## beta-TaNO [P2$_1$/c, monoclinic], uniaxially strained by -3.6% along [001]
PET-OMAD-S (machine-learned potential) results
volume: 10.4 Å³ per atom
measured: unstrained TaNO (P21/c): volume 10.66 Å³/atom (diffraction)

## CdZn$_5$Sb$_4$ [P-42m, tetragonal]
BLYP results
remark: doubtful: it includes the strain energy of another functional's geometry
formation energy: 0.20 eV per atom

## TiNbV2N4 [P3m1]
WC results
density of states within about 0.2 eV of the Fermi level: 0.458 states/eV per atom

## LiHTa$_2$O$_6$ [R3, rhombohedral]
DFT-PBEsol results
volume: 10.9 Å³ per atom

## GaAlO3 [R3c], +1% biaxial strain in the (0001) plane
GW (G0W0 from PBEsol) results
theoretical band gap: 6.31 eV
measured: GaAlO3 (alloy, R-3c): band gap 6.45 eV (film, XPS energy-loss onset)

## MnPtAlSn [F-43m, cubic], using the MnNiAlSn cell parameters
DFT (r2SCAN) results
net magnetic moment: 0.97 μB per atom

## Rb$_4$Pd$_3$Ni$_3$S$_8$ [C2, monoclinic], -1% biaxial strain parallel to (001)
DFT-PBE results
energy relative to the unstrained cell: 0.493 meV/atom
mean in-plane stress, positive in tension: -0.325 GPa

## PbBi [C2/m, monoclinic], -1.6% biaxial strain parallel to (001)
DFT-PBE results
longest distance from Pb to its first shell of neighbours: 3.397 Å
strain normal to the (001) plane: 3.667 %

## In$_2$Ga$_2$As$_3$Sb [Pm, monoclinic], +1% biaxial strain parallel to (001)
DFT-PBEsol results
energy relative to the unstrained cell: 1.855 meV/atom
mean in-plane stress, positive in tension: 1.106 GPa

## Cu4InGa3O8 [C2/m]
DFT (LDA) results
mean electron effective mass: 0.49 electron masses

## Cd$_5$S$_3$Se$_2$ [R3m, rhombohedral], at p = 2 GPa
DFT-PBEsol results
lattice constant a: 4.149 Å
lattice constant c: 50.92 Å
density: 5.356 g/cm³
mean distance to the nearest neighbour: 2.520 Å
shortest distance from Cd to its first shell of neighbours: 2.496 Å
longest distance from Cd to its first shell of neighbours: 2.607 Å

## MnHg$_2$S$_3$ [I-4m2, tetragonal], biaxially strained by +1.5% in the (100) plane, cell otherwise fixed
DFT-PBE results
net magnetic moment: 0.00 μB per atom

## Ta$_2$Nb$_3$As$_5$ [C2/m, monoclinic]
DFT (r2SCAN) results
density: 8.878 g/cm³
mean distance to the nearest neighbour: 2.604 Å
lattice constant a: 12.65 Å
lattice constant b: 3.417 Å
lattice constant c: 9.403 Å
β of the conventional cell: 110.8 °

## CuPt-ordered Ga2PAs [R3m], +0.8% uniaxial strain along [0001]
PET-OMat-S (machine-learned potential) results
energy relative to the unstrained cell: 0.615 meV/atom
uniaxial stress, positive in tension: 1.074 GPa

## InGaN2 [P-4m2], -1% biaxial strain in the (001) plane
DFT-PBE results
volume: 13.7 Å³ per atom

## WMo$_3$S$_8$ [Pmm2, orthorhombic], +1% biaxial strain parallel to (010)
PET-OMAD-S+D3(BJ) (machine-learned potential) results
energy relative to the unstrained cell: 3.064 meV/atom
mean in-plane stress, positive in tension: 2.948 GPa